Calculated properties

Within r²SCAN, CrRu6Sn [P4/mmm] is found to have a cell volume per atom of 14.1 Å³/atom. Sr2NiF6 [Cmce] was studied in SevenNet-0 (machine-learned potential), where its cell volume per atom equals 15.6 Å³/atom. TaNb4Ru5 [P2/m] (at 7.5 GPa) was studied in GGA-PBEsol, where its cell volume per atom equals 15.0 Å³/atom. Within HSE, Cs2SiS3 [C2/m] is found to have a cell volume per atom of 34.4 Å³/atom. monoclinic Al7P6Sb [#8] was studied in GFN1-xTB (tight binding), where its cell volume per atom equals 21.8 Å³/atom. FeNi3 [I4/mmm] was studied in DFT-LDA, where its cell volume per atom equals 10.2 Å³/atom. Experiment gives FeNi3 (Pm-3m) a volume of 11.14 Å³/atom (diffraction). orthorhombic ErGa4LuNi2 [#38] was studied in r²SCAN, where its cell volume per atom equals 16.5 Å³/atom. Within HSE06+D3, trigonal HfMo2Se8 [#164] is found to have a cell volume per atom of 29.1 Å³/atom. trigonal AlAs3B5Sb3 [#156] was studied in MACE-MPA-0 (machine-learned potential), where its cell volume per atom equals 17.3 Å³/atom. monoclinic Co2Fe4Ti7 [#12] (at 3 GPa) was studied in GGA-PBEsol, where its cell volume per atom equals 12.9 Å³/atom. Within GGA-PBEsol, Ni2CuIn2 [P-3m1] (-1.5% biaxial strain in the (0001) plane) is found to have a cell volume per atom of 15.2 Å³/atom. orthorhombic B2CdO4 [#66] was studied in r²SCAN, where its cell volume per atom equals 9.4 Å³/atom.